Simulation summary

* VMoSSeTe2 in P3m1, 1 + 1 superlattice: PBE+D3(BJ) net magnetic moment μ 0.14 Bohr magnetons per atom
* molybdenum(IV) selenide, two-dimensional structure, two layers, turned 180°, Se over a hollow: HSE06@PBE computed energy gap 1.77 eV
* LiNbNCl in P-6m2: PBEsol lattice parameter a 3.058 Å, cell length c 13.05 Å, ρ_calc 4.692 g/cm^3, mean distance to the closest neighbouring atom 2.229 Å, mean separation ⟨d⟩ between niobium and its 6 closest neighbors 2.356 Å
* BiSbTe3, two-dimensional structure, two layers, turned 180°, Te over a deeper Te: PBE+D3(BJ) E_vac − E_VBM 4.82 eV
* indium(II) sulfide, two-dimensional structure, two layers, turned 180°, S over S: PBE+D3(BJ) lattice parameter a 3.872 Å, mean distance to the closest neighbouring atom 2.537 Å, height difference Δz between the highest and lowest atoms 14.00 Å, spacing d between monolayer centers in the bilayer 8.803 Å
* SnSSe, two-dimensional structure, two layers, parallel, Se over Sn: LDA (remark: doubtful) electron affinity χ 5.87 eV
* MnFeCo2Pt2Ni2 in Pmmm, 1 + 1 superlattice: LDA computed energy gap 0.00 eV
* InGaSb2 in P3m1, 2 + 2 superlattice: AM05 (remark: doubtful: it includes the strain energy of another functional's geometry) heat of formation -0.10 eV atom⁻¹
* gallium monosulfide, two-dimensional structure, two layers, parallel, S over a hollow: PBE+D3(BJ) electron affinity χ 3.89 eV
* dithallium oxide, two-dimensional structure, two layers, parallel, Tl over O: PBEsol electron affinity χ 4.12 eV
* ordered Hg0.5Zn0.5S0.5Te0.5 in P3m1: Stillinger-Weber (force field) isotropic shear modulus μ (Hill approximation) 23.79 GPa, E_VRH 63.56 GPa, C11 98.41 GPa, C12 50.85 GPa, C13 45.18 GPa, C33 102.0 GPa
* NbOS, two-dimensional structure, two layers, turned 180°, O over Nb: r2SCAN (remark: doubtful) electron work function 6.10 eV
* antifluorite dirubidium selenide: r2SCAN average volume per atom 43.4 Å³/atom [experiment: volume 42.97 Å³/atom (diffraction)]
* HfSSe in P3m1: PET-MAD-S 1.6+D3(BJ) (machine-learned potential) bulk modulus B0 35 GPa
* Rb4KNaAu2O2 in P4/mmm, 1 + 1 superlattice: revPBE (remark: doubtful) hole effective mass (harmonic mean over directions) 1.523 m0
* Bi2SSe2, two-dimensional structure, two layers, parallel, Se over Bi: PBE+D3(BJ) bilayer binding energy 0.339 J/m2
* TaSbNb2C2S2 in Pmn2_1, 2 + 2 superlattice: PBEsol average volume per atom 14.3 Å³/atom
* GeScSbSe4, two-dimensional structure: LDA (VWN) (remark: doubtful: the gap is so narrow that the bands may be crossed or inverted) computed energy gap 0.14 eV
* ordered CuAl0.5In0.5O2 in P3m1, 1 + 1 superlattice: PBE computed energy gap 0.00 eV
* plumbous iodide, two-dimensional structure, two layers, parallel, I over Pb: PBE+D3(BJ) computed minimum direct energy gap 2.497 eV
* SiSSe, two-dimensional structure, two layers, turned 180°, Se over Si: r2SCAN+D3(BJ) (remark: doubtful) electron affinity χ 5.55 eV
* TiAlW4 in Cmmm, 1 + 1 superlattice: PET-OMat-S (machine-learned potential) isotropic shear modulus μ (Hill approximation) 81.27 GPa, E_VRH 216.6 GPa
* MoReS2Te2 in Cm: rev-vdW-DF2 average volume per atom 21.4 Å³/atom
* zirconium disulphide, two-dimensional structure: LDA E_vac − E_VBM 6.49 eV
* Y2AlN3 in P-3m1: PET-OMAD-S (machine-learned potential) heat of formation -1.53 eV atom⁻¹
* strontium manganese trioxide in P6_3/mmc: LDA (remark: doubtful: it includes the strain energy of another functional's geometry) heat of formation -2.66 eV atom⁻¹
* ordered Cd0.5Hg0.5O in P4/mmm, 1 + 1 superlattice: r2SCAN average volume per atom 13.9 Å³/atom [experiment: Cd0.5Hg0.5O (C2/m): volume 15.04 Å³/atom (diffraction)]
* Ge2SiCAs4O2 in P1, 1 + 1 superlattice: MACE-MPA-0 (machine-learned potential) heat of formation -0.29 eV atom⁻¹
* ScTlS2 in R-3m: PET-OMat-S (machine-learned potential) C44 26.96 GPa, frequency of the highest optical mode at Γ in the computed cell 298.1 cm^-1, VRH Poisson's ratio 0.265, polycrystalline P-wave velocity 4.030 km/s, transverse sound velocity vt of the polycrystalline aggregate 2.280 km/s, elastic-constant Debye temperature TD 263.2 K
* dhcp aluminium in P6_3/mmc: PBEsol electronic density of states near the Fermi level (within about 0.4 eV) 0.414 states/eV per atom
* CsSnClI2 in Pmmm: PBEsol lattice parameter a 4.520 Å, lattice parameter b 5.440 Å, cell length c 8.283 Å, ρ_calc 4.411 g/cm^3, mean distance to the closest neighbouring atom 3.163 Å, mean separation ⟨d⟩ between iodine and its 2 closest neighbors 3.179 Å
* vanadium(IV) sulfide, two-dimensional structure: PBE+D3(BJ) electron work function 5.47 eV